Calculations on Ti4CoNiAs2 (Pm) with DFT (r2SCAN) yield a bulk modulus B of 153 GPa.

Calculations on WMoRhIr (Pmmm) with DFT (r2SCAN) yield a bulk modulus B of 325 GPa.

With DFT (r2SCAN), we obtain for CaCu5-type YCu$_{5}$ a bulk modulus B of 124 GPa.

Calculations on Cu$_{4}$GaSn (Cmcm, no. 63) with DFT (r2SCAN) yield a bulk modulus B of 122 GPa.

Calculations on Sc$_{2}$MgAu$_{4}$Zn (R-3m, no. 166) with DFT (r2SCAN) yield a bulk modulus B of 114 GPa.

Calculations on Mg7NiSi4O16 (P-1) with r2SCAN+U yield a bulk modulus B of 135 GPa.

With DFT (r2SCAN), we obtain for Ir$_{3}$PtGe$_{4}$ (Pm, no. 6) a bulk modulus B of 184 GPa.

Calculations on C15 CuBe$_{2}$ with DFT (r2SCAN) yield a bulk modulus B of 146 GPa.

With DFT (r2SCAN), we obtain for Zr7As2P2 (Imm2) a bulk modulus B of 138 GPa.

Calculations on YMo2SbO9 (C2/c) with DFT (r2SCAN) yield a bulk modulus B of 53 GPa.

With r2SCAN+rVV10, we obtain for MnAu$_{2}$(CN)$_{8}$·8H$_{2}$O (P-1, no. 2) a bulk modulus B of 19 GPa.

Calculations on Sc$_{2}$OCl$_{2}$ (C2/m, no. 12) with r2SCAN+rVV10 yield a bulk modulus B of 37 GPa.

Calculations on VMn$_{5}$Ru$_{6}$ (Cmmm, no. 65) with DFT (r2SCAN) yield a bulk modulus B of 214 GPa.

With r2SCAN+rVV10, we obtain for Ba6AlSb2 (P-62m) a bulk modulus B of 22 GPa.

Calculations on rock-salt CaSe (Fm-3m, no. 225) with r2SCAN+rVV10 yield a bulk modulus B of 54 GPa. Measurements on it find a bulk modulus of 51 GPa (equation of state).

Calculations on Fe3CoGa (Cm) with DFT (r2SCAN) yield a bulk modulus B of 165 GPa.

With DFT (r2SCAN), we obtain for Rh$_{7}$Sn$_{3}$ (C2/m, no. 12) a bulk modulus B of 209 GPa.

Calculations on BiSb2 (Cm) with r2SCAN+rVV10 yield a bulk modulus B of 38 GPa.

Calculations on orthorhombic Ag2SO4 (Fddd) with DFT (r2SCAN) yield a bulk modulus B of 69 GPa.

With r2SCAN+rVV10, we obtain for Ba$_{2}$Zn (I4/mmm, no. 139) a bulk modulus B of 16 GPa.

With DFT (r2SCAN), we obtain for LaSc$_{5}$Ru$_{4}$ (P4/mmm, no. 123) a bulk modulus B of 92 GPa.

With r2SCAN+rVV10, we obtain for Ba$_{2}$PdS$_{3}$ (Immm, no. 71) a bulk modulus B of 55 GPa.

With DFT (r2SCAN), we obtain for MgIr$_{2}$Ga$_{2}$ (P4/mbm, no. 127) a bulk modulus B of 180 GPa.

Calculations on Sc3Au2Al7 (R-3m) with DFT (r2SCAN) yield a bulk modulus B of 105 GPa.